crystal & space group & system & method & remark & result & measured \\
\hline
rhombohedral intermetallic Rb$_2$KAu$_3$Bi$_2$ & R$\bar{3}$m, No. 166 & at 3 gigapascals & PBEsol & - & lattice constant a 6.073 Å; lattice constant c 21.60 Å; density 8.802 g/cm³; mean distance to the nearest neighbour 3.039 Å; shortest distance from K to its first shell of neighbours 3.803 Å; longest distance from K to its first shell of neighbours 4.004 Å & - \\
In$_2$S$_2$Te & Cc & - & vdW-DF-cx & - & energy of formation -0.46 eV/atom & - \\
TaMoCo2 & Cmmm & - & PBEsol & - & Poisson's ratio (Hill average) 0.354; longitudinal speed of sound in a polycrystal 5.455 km/s; transverse speed of sound in a polycrystal 2.593 km/s; elastic Debye temperature 368.8 K & - \\
MoTa$_4$Ti & C2/m & +0.75% [100] uniaxial strain & r2SCAN & - & longest distance from Mo to its first shell of neighbours 2.806 Å; mean transverse strain -0.261 % & - \\
mercuric silicofluoride (HgSiF$_6$) & R$\bar{3}$ & - & HSE06 & - & mean electron mass 0.70 m_e & - \\
Ga$_5$In$_2$P$_3$As$_4$ & R3m & - & PBEsol & - & volume 23.1 Å³/atom & - \\
Au4Al & Cmmm & - & HSE06 & - & volume 18.2 Å³/atom & Au4Al (P213): volume = 16.59 Å³/atom (diffraction) \\
Sc$_2$Ca$_2$O$_5$ & P4/mmm & - & BLYP & - & lowest optical phonon at the zone centre (negative if imaginary) -138.8 cm⁻¹; mean electronic relative permittivity 4.289; long-wavelength refractive index (mean over directions) 2.071; birefringence (extraordinary less ordinary index) -0.073 & - \\
Zn$_2$HgCd$_3$Te$_6$ & Cm & +3% equibiaxial strain in (100) & rev-vdW-DF2 & - & calculated band gap 0.21 eV & - \\
Sr$_4$GeS$_5$ & I4 & under an applied pressure of 2 GPa & HSE12 & - & calculated smallest direct gap 3.729 eV & - \\
In$_3$Pd$_2$Cu & P4/mmm & - & rVV10 & - & energy of formation -0.25 eV/atom & - \\
tetragonal scheelite bismuth vanadium tetraoxide & - & +1.5% equibiaxial strain in (110) & PBEsol & - & energy relative to the unstrained cell 3.622 meV/atom; mean in-plane stress, positive in tension 3.020 GPa & - \\
Rh₂PtInB & P4/mmm, No. 123 & on the lattice of Rh2NiInB & r2SCAN & - & mean distance to the nearest neighbour 2.165 Å; mean distance from the Pt site to its 2 nearest neighbours 1.943 Å & - \\
InBa$_3$O$_4$F & I4/mcm & - & SevenNet-l3i5 (machine-learned potential) & - & energy of formation -2.51 eV/atom & - \\
Zn$_8$S$_6$TeSe & Pm & - & Stillinger-Weber (force field) & - & volume 21.4 Å³/atom & - \\
NaKI$_2$Cl$_4$ & P$\bar{1}$ & - & r2SCAN+D4 & - & highest zone-centre vibration of the computed cell 265.5 cm⁻¹; energy of mixing from KICl2 and NaICl2 in the C2/c structure 2.458 meV/atom & - \\
GaMn$_2$AgTe$_4$ & I$\bar{4}$2m & - & optB88-vdW & not the ground state; doubtful: it includes the strain energy of another functional's geometry & energy of formation -0.12 eV/atom & - \\
MoSnS$_4$ & Cm & in the unit cell of SnMoSe$_4$ & optPBE-vdW & - & density of states within about 0.2 eV of the Fermi level 0.427 states/eV per atom & - \\
HgZnCu$_4$Cd$_2$Ba$_2$ & C222 & - & r2SCAN & - & density of states within about 0.4 eV of the Fermi level 0.515 states/eV per atom; shear modulus (Hill average) 13.57 GPa; Young's modulus (Hill average) 37.45 GPa; highest zone-centre vibration of the computed cell 161.3 cm⁻¹; energy of mixing from BaCdCu2Zn and BaCdCu2Hg in the I-4m2 structure -2.326 meV/atom; Poisson's ratio (Hill average) 0.380 & - \\
GaZr$_3$C & Pm$\bar{3}$m & - & PET-MAD-S 1.6 (machine-learned potential) & - & volume 18.3 Å³/atom & - \\
Cd5Zn3Se4Te4 & R3m & - & PBEsol & - & calculated band gap 0.00 eV & - \\
PdNiP & P$\bar{6}$2m & - & PBEsol & doubtful: it relaxed to a cell whose proportions differ from the given one's by over 8% & energy of formation -0.36 eV/atom & - \\
PtCo$_3$Mo$_2$ & P$\bar{6}$m2 & - & AM05 & doubtful: it includes the strain energy of another functional's geometry & energy of formation 0.14 eV/atom & - \\
Lu$_3$O$_4$Br & P4/mmm & - & HSE06 & - & calculated band gap 2.43 eV & - \\